First-principles data

| Crystal | Symmetry | Case | Method | Result | measured |
|---|---|---|---|---|---|
| Mo2Pb2NO5 | P4/mmm, #123 | - | MACE-MPA-0 (machine-learned potential) | volume 13.7 A^3/atom | - |
| full-Heusler GaCo2Zr | Fm-3m, #225 | (001) biaxial strain, ε = +1% | DFT-LDA | orbital contribution to the magnetic moment of the most magnetic element 0.017 μB; strain-induced change in total energy 1.833 meV atom⁻¹; average in-plane stress (tensile positive) 1.992 GPa | - |
| In4CsI5 | R-3m, #166 | - | HSE | ΘD (elastic) 102.8 K | - |
| InAl5As4P2 | P3m1 | - | PBE0 | computed smallest direct gap 3.191 eV | - |
| Sn3SeTe2 | P3m1, #156 | P3m1 ordering, 33% unlike pairs | SOGGA | energy difference ΔE with respect to the P-3m1 arrangement having 33% dissimilar-atom pairs 0.001 meV atom⁻¹ | - |
| SnTiAgS4 | Imma, #74 | -1% [001] uniaxial strain | r²SCAN | N(E) within ~0.4 eV of EF 0.308 states/eV per atom; strain-induced change in total energy 0.360 meV atom⁻¹; uniaxial stress (+ tensile, − compressive) -0.524 GPa | - |
| Sn2InPd3 | P-6m2, #187 | at 3 GPa | SOGGA11 | N(E) within ~0.2 eV of EF 0.467 states/eV per atom | - |
| Bi3SbV4O16 | P2, #3 | (100) biaxial strain, ε = -0.8% | GGA-PBEsol | strain-induced change in total energy 0.880 meV atom⁻¹; average in-plane stress (tensile positive) -1.073 GPa | - |
| cubic perovskite SrNbO3 | Pm-3m | at 5 GPa | GGA-PBEsol | volume 12.7 A^3/atom | SrNbO3 (Pnma) at ambient pressure: volume 13.07 Å³/atom (diffraction) |
| LaPd2Zn2 | I4/mmm | - | DFT-LDA | computed electronic band gap 0.00 eV | - |
| ordered Ta1.5Nb0.5Ru | C2/m, #12 | - | GGA-PBEsol | N(E) within ~0.4 eV of EF 0.795 states/eV per atom; highest Gamma-point phonon wavenumber of the calculated cell 237.3 1/cm; E − E(Amm2 ordering) -0.556 meV atom⁻¹ | - |
| In2Mg2S3Te2 | P-3m1, #164 | - | MACE-MPA-0+D3(BJ) (machine-learned potential) | elastic stiffness constant C44 10.82 GPa; Hill-averaged Poisson ratio 0.294 | - |